First-principles data

- KNaMg₂P₂ (No. 99): N12-SX computed smallest direct gap 2.247 eV
- Na₂PbGeBr₆ (No. 146), at 3 GPa: rVV10 computed smallest direct gap 2.282 eV
- Pb₂Zn₂S₃Te (No. 156): PBE0 computed smallest direct gap 2.249 eV
- NaLiZnGeSe₄ (No. 7): hybrid DFT (HSE06) computed smallest direct gap 2.780 eV
- GaAlSeS (No. 156), -2% biaxial strain in the (0001) plane: HSE06+D3(BJ) computed smallest direct gap 3.247 eV
- Tl₆WO₁₂ (No. 148): SCAN+rVV10 computed smallest direct gap 0.418 eV
- HfNb₂O₇ (No. 205), at 4 GPa: TPSSh computed smallest direct gap 5.029 eV
- InAl₃N₄ (No. 156): hybrid DFT (HSE06) computed smallest direct gap 2.586 eV
- Hf2PtSe3STe2 (Cm): M05 computed smallest direct gap 1.681 eV
- SiGeO4 (Cc), +1.6% biaxial strain in the (001) plane, other dimensions held: r2SCAN0 computed smallest direct gap 7.783 eV
- β-bismuth tetratitanate, -1% uniaxial strain along [010]: HSE12 computed smallest direct gap 4.495 eV
- InAlPAs (No. 156), +4.5% shear strain between [1-100] and [0001]: r2SCAN+D4 computed smallest direct gap 1.355 eV
- Y₃CuSnS₇ (No. 173), +2% biaxial strain in the (0001) plane: HSE12s computed smallest direct gap 2.851 eV
- CsNaMg₂P₂ (No. 99): DFT-LDA computed smallest direct gap 1.006 eV
- Al₆P₂AsSb₃ (No. 156), +1.5% biaxial strain in the (11-20) plane: hybrid DFT (HSE06) computed smallest direct gap 0.809 eV, energy relative to the unstrained cell 5.176 meV/atom, mean in-plane stress, positive in tension 2.089 GPa
- MgZn₃O₄ (No. 160): DFT-LDA computed smallest direct gap 1.007 eV [measured: MgZn3O4 (alloy, P63mc): band gap = 3.83 eV (film, optical absorption)]
- CaZn₂O₃ (No. 71): DSH computed smallest direct gap 4.485 eV
- HfRuIrAl (No. 216), -1% uniaxial strain along [111]: DFT (r2SCAN) (remark: doubtful: the gap is so narrow that the bands may be crossed or inverted) computed smallest direct gap 0.132 eV
- zinc-blende ZnSe (F-43m), -3% uniaxial strain along [111]: DSH computed smallest direct gap 2.736 eV [measured: unstrained ZnSe (zincblende, F-43m): band gap = 2.67 eV]
- lanthanum lutetium oxide (No. 62), +2% uniaxial strain along [100], other dimensions held: HSEsol computed smallest direct gap 6.129 eV [measured: unstrained LaLuO3 (perovskite, Pnma): optical gap = 5.6 eV]
- Ca₂PtO₄ (No. 65): PBE0-1/3 computed smallest direct gap 5.123 eV
- La3LuO6 (P3m1): WC computed smallest direct gap 3.901 eV
- Ga₂Si₄O₁₁ (No. 2): GW (G₀W₀@r2SCAN) computed smallest direct gap 6.712 eV
- CsRbGe₂F₆ (No. 6): DD-r2SCANH computed smallest direct gap 6.857 eV
- In₄GaP₂As₃ (No. 160): hybrid DFT (HSE06) computed smallest direct gap 0.632 eV, hole mass (harmonic mean over directions) 0.112 m_e
- Al₂PAsO₈ (No. 65): mBJ computed smallest direct gap 3.926 eV
- magnesium orthosilicate (No. 122), at 3 GPa: r2SCAN+D3(BJ)-ATM computed smallest direct gap 5.985 eV [measured: Mg2SiO4 (forsterite, Pnma) at ambient pressure: optical gap = 7.5 eV (single crystal, onset of absorption, possibly excitonic, band gap may be higher, optical transmission)]
- Y2CN2O2 (P-3m1): hybrid DFT (HSE06) computed smallest direct gap 5.228 eV
- Ba₄BiAsO₈ (No. 65), +1.5% uniaxial strain along [100], other dimensions held: hybrid DFT (HSE06) computed smallest direct gap 3.058 eV, energy relative to the unstrained cell 1.896 meV/atom, uniaxial stress, positive in tension 2.401 GPa
- InAlBSb₃ (No. 31): HSE03 computed smallest direct gap 0.571 eV
- Tl₂BiOF₅ (No. 107), on the lattice of Cs2BiOF5: PBE0 computed smallest direct gap 4.709 eV
- tin carbide (No. 136): rev-vdW-DF2 computed smallest direct gap 0.888 eV